evGW0@r²SCAN gives HfSSe (space group P3m1) (at 2 GPa) a calculated bandgap of 1.14 eV.

hybrid DFT (HSE06) gives TaTiWMo (space group P4mm) a calculated bandgap of 0.00 eV.

HISS gives Nb₃C (space group Immm) a calculated bandgap of 0.00 eV.

DFT (r2SCAN) predicts that ordered CdTe₀.₂₅Se₀.₇₅ (space group Pm3̄m) has a calculated bandgap of 0.00 eV.

hybrid DFT (HSE06) predicts that BaLa₂ZnTe₅ (space group I4/mcm) has a calculated bandgap of 0.81 eV.

r²SCAN+D3(BJ) gives β-GaSe (space group P6₃/mmc) (started as P63/mmc) a calculated bandgap of 1.45 eV. Experimentally, it has a band gap of 2.0 eV.

r²SCANh predicts that B₃N₂P (space group I4̄m2) (-2.4% uniaxial strain along [110]) has a calculated bandgap of 1.72 eV.

DFT (LDA) gives NaInSiF6 (space group P312) a calculated bandgap of 4.24 eV.

DFT (r2SCAN) gives Pb3HgSe2Te2 (space group R3m) a calculated bandgap of 0.60 eV.

HISS+SOC gives BaNiO₃ (space group P6₃mc) (+2.4% uniaxial strain along [1-100]) a calculated bandgap of 3.70 eV.

DD-RSH-CAM gives OsAsSe (space group P2₁/c) a calculated bandgap of 1.51 eV.

hybrid DFT (HSE06) gives Hf₂CAs (space group R3m) a calculated bandgap of 0.00 eV.

HSEsol predicts that ScSnSbTe4 (space group R3m) has a calculated bandgap of 0.62 eV.

DFT (r2SCAN) predicts that Ca2Li3Ga (space group Cm) (on the lattice of Ca2Au3Ga) has a calculated bandgap of 0.00 eV.

HISS gives La₂Ni₃Ge (space group P6̄m2) a calculated bandgap of 0.00 eV.

PBEsol+DMFT gives MgFe₂O₃ (space group C2/m) (at 3 GPa) (remark: not the ground state) a calculated bandgap of 3.13 eV.

r²SCAN+D3(BJ)-ATM gives LaAuAlSi2 (space group I4mm) a calculated bandgap of 0.00 eV.

PBEsol+SOC predicts that LuYO₄ (space group Cm) has a calculated bandgap of 3.67 eV.

LDA (VWN) gives La₂SbSe (space group P4/mmm) a calculated bandgap of 0.00 eV.

hybrid DFT (HSE06) gives Cs₂CaH₄ (space group I4/mmm) a calculated bandgap of 4.08 eV.

r²SCAN+D3(BJ) gives NbVAu₈ (space group Cmmm) a calculated bandgap of 0.00 eV.

hybrid DFT (HSE06) gives TiW₂TaSi₄ (space group Pmm2) a calculated bandgap of 0.00 eV.

evGW0@PBEsol predicts that CsInO₂ (space group R3̄m) (on the lattice of RbInO2) has a calculated bandgap of 4.02 eV.

hybrid DFT (HSE06) gives Sb₃As (space group R3̄m) a calculated bandgap of 0.00 eV.

DFT (LDA) predicts that In₂GaTe₂Se (space group P3̄m1) (+3% biaxial strain in the (11-20) plane, other dimensions held) has a calculated bandgap of 0.00 eV.

evGW0@r²SCAN predicts that YScAl2N4 (space group P2/m) (+3.6% biaxial strain in the (001) plane) (remark: doubtful: the result may have an error that comes from the set-up or the analysis) has a calculated bandgap of 1.77 eV.

DFT (LDA) predicts that Cs₂LiTlCl₆ (space group Fm3̄m) has a calculated bandgap of 1.53 eV.

DFT (r2SCAN) predicts that Hf₂TiRu₃Al₆ (space group Imm2) has a calculated bandgap of 0.35 eV.

hybrid DFT (HSE06) gives TaGe (space group P2₁3) a calculated bandgap of 0.00 eV.

r²SCAN+D3(BJ) predicts that Ba₂Bi₂O₂Te₃ (space group C2/m) has a calculated bandgap of 1.50 eV.

hybrid DFT (HSE06) predicts that Ba₂TlTaO₆ (space group Fm3̄m) (+1.6% uniaxial strain along [001], other dimensions held) has a calculated bandgap of 3.86 eV.

BEEF-vdW predicts that rhombohedral LaFeO₃ (+1.2% biaxial strain in the (0001) plane) has a calculated bandgap of 0.00 eV.